Computed values

* ordered In0.75Ga0.25Se (space group R3m), (0001)-plane biaxial strain: +1.5%: HSE06+D3(BJ) theoretical minimum direct band gap 0.790 eV, strain-induced change in total energy 3.490 meV/atom, ⟨σ_∥⟩ (tension positive) 1.355 GPa
* BaSb2O4 (space group R-3m): evGW0@r2SCAN theoretical minimum direct band gap 3.655 eV
* GaInN4Sc2 (space group R3m), +0.8% [0001] uniaxial strain: hybrid DFT (HSE06) theoretical minimum direct band gap 2.586 eV
* BiO6SbSr2 (space group R-3), P = 2 GPa: hybrid DFT (HSE06) theoretical minimum direct band gap 4.151 eV
* ordered Ga0.2Al0.8N (space group I4/m), +1.5% strain along the [001] axis, no transverse cell relaxation: DFT (LDA) theoretical minimum direct band gap 3.490 eV
* Cd2Zn3Se5 (space group R3m): r2SCANh theoretical minimum direct band gap 1.804 eV
* 1T-HfSe2 (space group P-3m1), -2.4% uniaxial strain along [11-20]: PBE0 theoretical minimum direct band gap 2.711 eV; vs lab value: unstrained HfSe2 (1T, P-3m1): smallest direct gap 2.02 eV (reflectivity)
* As2BrCa4I (space group R-3m), shear strain of +4.5% between the [11-20] and [1-100] directions: r2SCAN+SOC theoretical minimum direct band gap 1.984 eV
* Li2CdSnSe2Te2 (space group C2), on the lattice of Li2CdGeSe2Te2: hybrid DFT (HSE06) theoretical minimum direct band gap 1.976 eV
* Ba3MoO6 (space group C2/m), +1.5% biaxial strain in the (001) plane, other dimensions held: HISS+SOC theoretical minimum direct band gap 4.381 eV, strain-induced change in total energy 4.990 meV/atom, ⟨σ_∥⟩ (tension positive) 3.113 GPa
* AlO3Y (space group R-3): DFT (PBEsol) theoretical minimum direct band gap 4.793 eV
* AuCs3Rb2Sb2 (space group R-3m): HISS theoretical minimum direct band gap 2.096 eV